Simulation summary

cubic IrSb3 (Im-3, #204)
functional: HSE06+D3
calculated band gap: 0.93 eV

C15 TaCo2 (Fd-3m)
functional: OFR2
average volume per atom: 12.3 A^3/atom
expt.: volume 12.59 Å³/atom (diffraction)

monoclinic K3CdB5O10 (P21/c, #14)
functional: rVV10
ΔEf: -2.36 eV atom⁻¹

pyrophanite (MnTiO3) (R-3, #148)
functional: B3LYP
remark: without LO-TO splitting
ω_max(Γ): 684 cm⁻¹
expt.: highest zone-centre phonon 684 cm⁻¹ (ilmenite, ceramic, 300 K, Raman spectroscopy)

orthorhombic LuFeO3
functional: LAK
ΔEf: -2.83 eV atom⁻¹

Y3Al5O12 garnet
functional: r2SCAN+D3
ε_inf: 3.40
expt.: electronic permittivity 3.5 (garnet)

OsSb2 (Pnnm), on the r2SCAN structure
functional: QSGW
calculated direct band gap: 1.18 eV

orthorhombic RbCu2VS4 (Ama2, #40), at the r2SCAN geometry
functional: DD-r2SCANH with spin-orbit coupling
calculated direct band gap: 2.65 eV
expt.: band gap 1.45 eV (optical measurement)

alpha-MgH2 (P42/mnm, #136)
functional: r2SCANh
ΔEf: -0.27 eV atom⁻¹
expt.: formation enthalpy -75.3 kJ/mol (rutile)

fcc Ag
functional: PBE
shear modulus of a randomly oriented polycrystal: 27.4 GPa
E (polycrystalline average): 74.7 GPa
Poisson's ratio (polycrystalline average): 0.363
single-crystal elastic constant C11: 111 GPa
single-crystal elastic constant C12: 81.3 GPa
single-crystal elastic constant C13: 81.3 GPa
expt.: shear modulus 29 GPa (polycrystal, cast block, average over directions, torsion), Young's modulus 82.7 GPa (isotropic), Poisson's ratio 0.37 (polycrystal, 295 K), C11 120 GPa (fcc, single crystal, 298 K), C12 93.4 GPa (A1, single crystal, 298 K, adiabatic)

ScF3 (Pm-3m)
functional: r2SCAN
ΔEf: -4.26 eV atom⁻¹
expt.: formation enthalpy -396 kcal/mol, or -4.29 eV/atom (298 K)

D022 VAl3 (I4/mmm)
functional: r2SCAN
V spin moment: 0.00 μ_B